DFT results

C2 Si1 Zr1 (space group P3m1) by PBEsol => compression modulus 165 GPa
Nb by PBE => compression modulus 171 GPa; vs experimental value: bulk modulus 170 GPa (polycrystal, 293 K)
Cr3 W1 (space group Fm-3m) by PET-OMAD-S (machine-learned potential) => compression modulus 263 GPa
In1 Na1 S2 (space group R-3m) by PBEsol => compression modulus 51 GPa
zinc-blende ZnS by PBEsol => compression modulus 79 GPa; vs experimental value: bulk modulus 75.2 GPa (sphalerite)
AlB2-type MgB2 (space group P6/mmm) by r2SCAN => compression modulus 153 GPa; vs experimental value: bulk modulus 155 GPa (hexagonal MgB2 (AlB2 type), powder, 300 K, synchrotron x-ray diffraction in diamond anvil cell)
Ca2Bi (space group I4/mmm) by PBEsol => compression modulus 34 GPa
AlBNAs (space group R3m) by PET-OMAD-S+D3(BJ) (machine-learned potential) => compression modulus 155 GPa
chalcopyrite GaAlAs2 by GFN1-xTB (tight binding) => compression modulus 61 GPa
chalcopyrite CuGaS2 by PET-OMAD-S (machine-learned potential) => compression modulus 83 GPa; vs experimental value: bulk modulus 94 GPa (chalcopyrite)
CsCl-type RhAl by LDA => compression modulus 227 GPa
Ni4 Sn4 Ti1 Zr3 (space group P-43m) by PBEsol => compression modulus 135 GPa
Al1 Ti1 (space group P63/mmc) by MACE-MPA-0 (machine-learned potential) => compression modulus 117 GPa; vs experimental value: Al1 Ti1 (γ, P4/mmm): bulk modulus 111 GPa
Ca1 O1 by LDA => compression modulus 130 GPa; vs experimental value: bulk modulus 105.9 GPa (polycrystal, 298 K, adiabatic)
C1 N2 Nb2 Ti1 (space group I4/mmm) by PBEsol => compression modulus 295 GPa
CaCdC2O6 (space group R-3) by PBEsol => compression modulus 91 GPa
Al by MEAM (force field) => compression modulus 80 GPa; vs experimental value: bulk modulus 75.2 GPa
CuAu-I ordered InGaAs2 (space group P-4m2) by PET-OMAD-S (machine-learned potential) => compression modulus 58 GPa
C1 Mo2 Si1 (space group P-6m2) by PBEsol => compression modulus 275 GPa
C1 Ti1 V1 (space group R3m) by MACE-MPA-0 (machine-learned potential) => compression modulus 173 GPa
Mg1 Zn1 (space group Pmma) by PBEsol => compression modulus 57 GPa
half-Heusler ScPtSb by PBEsol => compression modulus 126 GPa
Ge5C (space group I-4m2) by PBEsol => compression modulus 87 GPa
rock-salt LaAs by PBEsol => compression modulus 71 GPa; vs experimental value: bulk modulus 92 GPa
cubic CdSe (space group F-43m), uniaxially strained by -0.8% along [001] by PBEsol => compression modulus 52 GPa; vs experimental value: unstrained CdSe (wurtzite, P63mc): bulk modulus 53 GPa
theta-Al2Cu, 6 GPa by PBEsol => compression modulus 135 GPa; vs experimental value: Al2Cu (I4/mcm) at ambient pressure: bulk modulus 113.4 GPa (4.2 K, ultrasonic pulse-echo)
B2 RuTi (space group Pm-3m) by PBE => compression modulus 215 GPa
2H-CuInO2 by PET-OMAD-S (machine-learned potential) => compression modulus 132 GPa
L10 PtZn (space group P4/mmm) by PBEsol => compression modulus 204 GPa
Al1 B1 P2 (space group P-4m2) by PBEsol => compression modulus 116 GPa
B20 PtAl by PET-OMAD-S (machine-learned potential) => compression modulus 183 GPa
CaC2-type BaO2 by PBE+D3 => compression modulus 68 GPa; vs experimental value: bulk modulus 105 GPa